First-principles data

CHGNet 0.3.0 (machine-learned potential) predicts that zinc-blende CuBr(110) (6.1 Å thick film) has a surface energy of -0.04 J m⁻².

DFT-PBE predicts that PtSeTe(11-20) in No. 156 (5.9 Å thick film) (remark: doubtful: it includes the strain energy of another functional's geometry) has a surface energy of 0.66 J m⁻².

DFT-PBE predicts that Sn8AuNi(010) in No. 21 (17.5 Å thick film) has a surface energy of 0.33 J m⁻².

rSCAN predicts that NbP(110) in No. 109 (7.0 Å thick film) (remark: doubtful: it includes the strain energy of another functional's geometry) has a surface energy of 2.28 J m⁻².

DFT (LDA) predicts that the (111) surface of Mo in Im-3m (4.6 Å film) (remark: doubtful: it includes the strain energy of another functional's geometry) has a surface energy of 3.50 J m⁻². As measured, Mo (Im-3m) has a mean surface energy of 3 J/m².

DFT-r2SCAN gives CrB-type CaSi(001) in No. 63 (5.8 Å thick film) (remark: doubtful: it includes the strain energy of another functional's geometry) a surface energy of 0.97 J m⁻².

WC predicts that Ta2O5(010) in No. 65 (19.7 Å thick film) (remark: doubtful: it includes the strain energy of another functional's geometry) has a surface energy of 0.78 J m⁻².

DFT (LDA) gives CuBe3(001) in No. 12 (19.3 Å thick film) a surface energy of 2.43 J m⁻².

DFT-PBE gives tetragonal Fe2BaAs2(101) in No. 139 (11.3 Å thick film) (remark: doubtful) a surface energy of 1.18 J m⁻².

DFT-r2SCAN predicts that W6C5(110) in No. 12 (4.4 Å thick film) has a surface energy of 2.53 J m⁻².

PET-OMAD-S (machine-learned potential) predicts that alpha-WSi2(110) (9.1 Å thick film) has a surface energy of 2.25 J m⁻².

PET-MAD-S 1.6 (machine-learned potential) gives the (111) surface of NiSi2 in Fm-3m (15.6 Å film) a surface energy of 1.27 J m⁻².